We ran rev-vdW-DF2 on a two-dimensional structure of Ge₂BiSb₃Te₈ (Pm) (2 layers) and found that its theoretical band-gap energy is 0.00 eV. When ordered Ta₀.₅Nb₀.₅Sb (Imm2) is calculated with DFT-LDA, the theoretical band-gap energy is 0.00 eV. We ran DFT (PBEsol) on Cs₂LiGaHF₅ (Cm) and found that its theoretical band-gap energy is 5.66 eV. We ran HSE06@PBE on a (110)-oriented cubic InP surface (F4̄3m) (4.2 Å film) and found that its theoretical band-gap energy is 2.38 eV. Measurements on bulk InP (sphalerite, F-43m) find a band gap of 1.35 eV (at Γ). When the (001) surface of MnFe2CoNi2 (P2/m) (6.1 Å film) is calculated with LDA (VWN), the theoretical band-gap energy is 0.00 eV. We ran HSE06@PBE on a sheet of BiSbSTe2 (R3m) (1 layer) and found that its theoretical band-gap energy is 1.24 eV. When the (11-20) surface of KBiS2 (R-3m) (6.1 Å film) is calculated with HSE06@PBE, the theoretical band-gap energy is 1.36 eV. As measured, bulk KBiS2 (R-3m) has a band gap of 1.55 eV (powder, diffuse reflectance). We ran revPBE+D3(BJ) on ordered Al₀.₅In₀.₅N (Cm) and found that its theoretical band-gap energy is 1.56 eV. As measured, Al0.5In0.5N (alloy, wurtzite, P63mc) has an optical gap of 2.56 eV (film, sputtered on sapphire, degenerate n-type 10^20-10^21 cm-3, Burstein-Moss shifted).